| crystal | symmetry | system | method | remark | E_form [eV per atom] | expt. |
|---|---|---|---|---|---|---|
| GeSb2Se4 | #166 | - | r2SCAN meta-GGA | doubtful: it includes the strain energy of another functional's geometry | 0.04 | - |
| IrNiPdSi6 | #44 | - | r2SCAN meta-GGA | - | -0.37 | - |
| ScIn4GaN6 | C2/m | - | MACE-MPA-0 (machine-learned potential) | - | -0.12 | - |
| InAlBi2 | R-3m | - | WC | doubtful: it includes the strain energy of another functional's geometry | 0.11 | - |
| FeO6SnSr2 | #123 | - | r2SCAN meta-GGA | doubtful: it includes the strain energy of another functional's geometry | -2.37 | - |
| K2CrAgBr6 | Fm-3m | - | DFT (PBEsol) | - | -1.16 | - |
| RuSn2 | #140 | - | PET-OMat-S (machine-learned potential) | - | -0.13 | - |
| AlB2InSb4 | #16 | - | DFT (PBEsol) | - | 0.57 | - |
| Tb5FeSb9 | P4/n | - | DFT (PBE) | - | -0.60 | - |
| CoPd | Pm-3m | - | PET-OMat-S (machine-learned potential) | - | 0.19 | - |
| TaNbN2 | P-6 | - | LAK | doubtful: it includes the strain energy of another functional's geometry | -1.18 | - |
| Cl6FeNi2 | - | 2D form | PET-OMat-S (machine-learned potential) | - | -0.84 | - |
| BSiSnZr6 | #189 | - | DFT (PBEsol) | - | -0.59 | - |
| Ba3CoO6Sc | #167 | - | PBE+U | - | -2.88 | - |
| AlBaBr2GaO3 | #190 | - | SevenNet-0 (machine-learned potential) | - | -2.12 | - |
| GaN5Sc4 | #166 | - | MACE-MPA-0 (machine-learned potential) | - | -1.58 | - |
| NiTi | R-3m | - | MACE-MPA-0 (machine-learned potential) | - | -0.13 | NiTi (CsCl type, Pm-3m): formation enthalpy -15.9 kcal/mol (298 K) |
| Ge4SSe3 | Pm | - | SCAN | doubtful: it includes the strain energy of another functional's geometry | -0.20 | - |
| Al2C3N3V8 | #156 | - | DFT (PBE) | - | -0.75 | - |
| CdSeSnTe | #129 | - | PET-OMat-S (machine-learned potential) | doubtful: it includes the strain energy of another functional's geometry | -0.36 | - |
| MgAg2SiS4 | Aem2 | - | MACE-MPA-0 (machine-learned potential) | - | -0.65 | - |
| Hf3Se4Te2 | P3m1 | - | rVV10 | - | -1.10 | - |
| Hf3N8Si3 | #166 | - | PET-MAD-S 1.6+D3(BJ) (machine-learned potential) | - | -1.29 | - |
| Fe2Ni3Pt3 | #47 | - | PET-OMat-S (machine-learned potential) | - | -0.18 | - |
| HfO4Ti | #166 | - | DFT (PBE) | - | -3.26 | HfO4Ti (orthorhombic alpha-PbO2 type, disordered, Pbcn): formation enthalpy -2034 kJ/mol (powder, 298 K, oxide-melt solution calorimetry with tabulated oxide enthalpies) |
| GeO8Si2Ti | #71 | - | rSCAN | - | -2.71 | - |
| Ni4Au2Ge7 | C2/m | - | DFT (PBE) | - | -0.18 | - |
| C2NTa3W3 | #143 | - | DFT (PBE) | doubtful: it includes the strain energy of another functional's geometry | -0.43 | - |
| In6Se7 | #11 | - | r2SCAN meta-GGA | - | -0.64 | - |
| S3Sb4Te3 | #12 | - | optB86b-vdW | - | -0.20 | - |
| O5Ta2 | #139 | - | DFT (PBEsol) | - | -2.75 | O5Ta2 (phase not stated): formation enthalpy -489 kcal/mol (298 K) |
| MnMoP3Ta | #146 | - | SevenNet-0 (machine-learned potential) | - | -0.64 | - |